formula  symmetry  functional  remark  incompressibility [GPa]  observed
SnO2  Fd-3m  PBE  -  75  SnO2 (P42/mnm): bulk modulus = 212.3 GPa (single crystal, 298 K, ultrasonic pulse superposition)
Co3 Fe3 Ni5 Pt1  Pm  EAM (force field)  -  170  -
Ge1 S1 Se1  P3m1  PBE+D3  -  36  -
L10 PdZn  P4/mmm  PET-OMAD-S (machine-learned potential)  -  153  -
InGaSe3  P63/mmc  PET-OMAD-S (machine-learned potential)  -  61  -
Ga5 In2 N2 Sb5  Cm  PET-OMAD-S (machine-learned potential)  doubtful: it relaxed to a cell whose proportions differ from the given one's by over 8%  61  -
K6 Te4 Zn1  P6_3mc  PET-OMat-S (machine-learned potential)  -  15  -
C2 Si1 Ti1  P3m1  PET-OMat-S (machine-learned potential)  -  175  -
Lu1 Mn4 Tb1  F-43m  SevenNet-0 (machine-learned potential)  -  103  -
rock-salt SnTe  Fm-3m  PBEsol  -  47  bulk modulus = 45.7 GPa (cubic, single crystal, 80 K, from single-crystal elastic constants)
Al1 In3 N4  P3m1  PBE  -  127  -
Ga1 In1 O6 Y2  R3  PBEsol  -  163  -